Calculated properties

formula	space group	case	theory	remark	result	experiment
AgCu2Ni3O6	No. 12	-	GGA-PBEsol	-	volume 10 Å3/atom	-
CoAl4	I4/mmm	+1.12% shear strain between [110] and [001]	HSE	-	density of states N(E) averaged over approximately EF ± 0.2 eV 0.315 states/eV per atom	-
In4P3Sb	Pmm2	on the lattice of In4As3Sb	HSE	without LO-TO splitting	highest optical phonon frequency at Γ 295 cm-1	-
AsBe2K2P	No. 187	-	PET-OMat-S (machine-learned potential)	-	G_VRH 30.23 GPa; isotropic Young's modulus in the Voigt–Reuss–Hill (VRH) scheme 72.94 GPa; elastic tensor component C11 120.3 GPa; elastic tensor component C12 28.54 GPa; elastic tensor component C13 8.63 GPa; elastic tensor component C33 64.31 GPa	-
AlGa4P5	No. 82	-	PET-OMAD-S (machine-learned potential)	-	elastic tensor component C44 57.76 GPa; Hill-averaged Poisson ratio 0.264; Vickers hardness predicted by an empirical model 6.701 GPa; vL (polycrystal) 6.044 km s⁻¹; transverse sound velocity vt of the polycrystalline aggregate 3.421 km s⁻¹; Debye characteristic temperature from elastic data 416.1 K	-
cadmium diphosphide (CdP2)	No. 98	-	DFT-LDA	-	volume 21 Å3/atom	CdP2 (Pna21): volume = 23.07 Å³/atom (diffraction)
Li3H3I2ClBr3	Cm	-	GGA-PBEsol	-	G_VRH 4.85 GPa; isotropic Young's modulus in the Voigt–Reuss–Hill (VRH) scheme 12.76 GPa; frequency of the highest optical mode at Γ in the computed cell 2383 cm-1; alloy formation enthalpy from the Cm parent compounds LiHClBr and LiHIBr 3.759 meV atom⁻¹; Hill-averaged Poisson ratio 0.314; vL (polycrystal) 2.393 km s⁻¹	-
LaOBr	P4/nmm	-	r²SCAN	-	formation energy from the elements -3.4 eV/atom	-
Hf4C2AsTe	P-6m2	-	GGA-PBEsol	-	elastic tensor component C33 317.0 GPa; elastic tensor component C44 145.6 GPa; Hill-averaged Poisson ratio 0.227; vL (polycrystal) 5.158 km s⁻¹; transverse sound velocity vt of the polycrystalline aggregate 3.066 km s⁻¹; Debye characteristic temperature from elastic data 399.1 K	-
1T-palladium disulfide	-	-	rVV10	-	density of states N(E) averaged over approximately EF ± 0.4 eV 0.355 states/eV per atom	-
BHf2Te	No. 166	-	HSE12s	without LO-TO splitting	highest optical phonon frequency at Γ 546 cm-1	-
Ta2Mn3Be	R-3m	-	OFR2	-	formation energy from the elements -0.2 eV/atom	-
Hf3ZrN4	Cmmm	-	HSE	-	density of states N(E) averaged over approximately EF ± 0.2 eV 0.223 states/eV per atom	-
Co4Mo	No. 87	-	MACE-MPA-0 (machine-learned potential)	-	formation energy from the elements 0.1 eV/atom	-
CGe4Si	No. 156	-	SCAN	-	volume 19 Å3/atom	-
laitakarite (Bi4SSe2)	-	-	BEEF-vdW	-	volume 32 Å3/atom	-
monoclinic nickel diphosphide	-	-	r²SCAN	-	K0 121 GPa	-
C4SiTa2W	No. 156	-	r²SCAN	-	density 10.05 g/cm^3; average nearest-neighbor distance 1.977 Å; length of lattice vector a 3.251 Å; cell length c 11.22 Å; average distance from the W site to its 4 nearest neighbors 2.061 Å	-
Ni5Si	No. 65	-	DFT-LDA	-	formation energy from the elements -0.4 eV/atom	-
AlAs6Ga3In2	No. 1	-	r2SCAN+D3(BJ)	doubtful: it includes the strain energy of another functional's geometry	formation energy from the elements -0.4 eV/atom	-
ZrIr2In	I4/mmm	-	r²SCAN	-	density of states N(E) averaged over approximately EF ± 0.2 eV 0.234 states/eV per atom; mean magnitude of the group velocity on the Fermi surface 8.580 10⁵ m/s; unscreened plasma frequency along c 8.500 eV; c-axis resistivity scaling figure of merit (ρ0λ) 6.147 10⁻¹⁶ Ω m²	-
Cd4Hg2S3Se2Te	No. 8	biaxially strained by -2.4% in the (001) plane	PBEsol+D3(BJ)	-	theoretical Eg 0.0 eV	-
Al2InNP2	No. 119	shear strain of +1.5% between the [100] and [001] directions	PET-OMAD-S (machine-learned potential)	-	energy relative to the unstrained structure 0.105 meV atom⁻¹; shear stress 0.431 GPa	-
Mg3La	Pm-3m	-	HSE	-	lowest optical-branch frequency at the BZ center (negative for an imaginary mode) 124.1 cm-1	-
AlCu	No. 47	cell parameters taken from PtAl	HSE03	without LO-TO splitting	highest optical phonon frequency at Γ 199 cm-1	-
Ti3Ru2Ir	P4/mmm	-	PET-OMAD-S (machine-learned potential)	without LO-TO splitting	highest optical phonon frequency at Γ 334 cm-1	-
silica (SiO2)	No. 5	uniaxial strain ∥ [100]: -0.75%	HSE06+BSE	-	binding energy E_bind of the lowest momentum-direct exciton 1.602 eV; n_BSE(589 nm) 1.495	unstrained SiO2 (tridymite): refractive index = 1.47 (at 589 nm); unstrained SiO2 (α-quartz, P3121): exciton binding energy = 0.6 eV (single crystal, approximate, absorption edge minus first exciton peak)
ZrS2	P21/m	-	GGA-PBEsol	-	G_VRH 39.84 GPa; isotropic Young's modulus in the Voigt–Reuss–Hill (VRH) scheme 102.7 GPa; Hill-averaged Poisson ratio 0.289; vL (polycrystal) 5.539 km s⁻¹; transverse sound velocity vt of the polycrystalline aggregate 3.017 km s⁻¹	-
CuInSn	No. 131	-	r²SCAN	-	volume 21 Å3/atom	-
K4Na2AsBi	P-6m2	-	HSE	-	formation energy from the elements -0.4 eV/atom	-
AsAu3Te4	No. 121	biaxially strained by +2.25% in the (001) plane	PET-OMAD-S (machine-learned potential)	without LO-TO splitting	highest optical phonon frequency at Γ 175 cm-1	-
AuBr6Cu	No. 148	-	HISS	-	effective mass of electrons 0.62 m₀	-